{"compound": "monoclinic Ag2CO3", "system": "+2% uniaxial deformation along [001]", "method": "r2SCAN", "cell volume per atom [Å³ per atom]": 13, "experiment": "unstrained Ag2CO3 (P21/m): volume 12.57 Å³/atom (diffraction)"}
{"compound": "C3H6N10O3", "space_group": "P1, triclinic", "system": "at p = 2 GPa", "method": "HSE06+D3(BJ)", "cell volume per atom [Å³ per atom]": 9, "experiment": "C3H6N10O3 (P1) at ambient pressure: volume 9.53 Å³/atom (296 K, diffraction)"}
{"compound": "Fe2NiZnN", "space_group": "P4/mmm", "method": "PBEsol", "cell volume per atom [Å³ per atom]": 10}
{"compound": "BaCu2O3", "space_group": "Cmmm, orthorhombic", "method": "PBEsol", "cell volume per atom [Å³ per atom]": 15}
{"compound": "Cu2InBi2", "space_group": "P2_1/m, monoclinic", "method": "PBEsol", "cell volume per atom [Å³ per atom]": 22}
{"compound": "HfMn2As2", "space_group": "I4/mmm, tetragonal", "system": "-1% isotropic strain within the (110) plane", "method": "PBEsol", "cell volume per atom [Å³ per atom]": 14}
{"compound": "Cs2TiF2Br4", "space_group": "C2/m, monoclinic", "method": "PET-MAD-S 1.6 (machine-learned potential)", "cell volume per atom [Å³ per atom]": 32}
{"compound": "HfFe2Pd9", "space_group": "P4/mmm, tetragonal", "method": "PBEsol", "cell volume per atom [Å³ per atom]": 15}
{"compound": "Pd2Ge", "space_group": "P6_3/mmc, hexagonal", "method": "r2SCAN", "cell volume per atom [Å³ per atom]": 15}
{"compound": "VNb7", "space_group": "P4/mmm", "method": "PET-OMat-S (machine-learned potential)", "cell volume per atom [Å³ per atom]": 18}
{"compound": "PtPdCdIn", "space_group": "Pmmm", "method": "PET-OMAD-S (machine-learned potential)", "cell volume per atom [Å³ per atom]": 17}
{"compound": "NbTe2", "space_group": "Pa-3, cubic", "method": "r2SCAN+D3(BJ)", "cell volume per atom [Å³ per atom]": 27, "experiment": "NbTe2 (C2/m): volume 26.20 Å³/atom (diffraction)"}
{"compound": "LaCuP", "space_group": "P6_3/mmc, hexagonal", "method": "PET-OMAD-S (machine-learned potential)", "cell volume per atom [Å³ per atom]": 19}
{"compound": "Cs2ReCl6", "space_group": "Fm-3m, cubic", "method": "PBEsol", "cell volume per atom [Å³ per atom]": 30, "experiment": "volume 29.96 Å³/atom (diffraction)"}
{"compound": "Sc5SiSe4S", "space_group": "C2/m, monoclinic", "system": "-3% isotropic strain within the (001) plane", "method": "r2SCAN", "cell volume per atom [Å³ per atom]": 21}
{"compound": "Pt3Se", "space_group": "Cmcm, orthorhombic", "system": "at p = 8 GPa", "method": "r2SCAN", "cell volume per atom [Å³ per atom]": 16}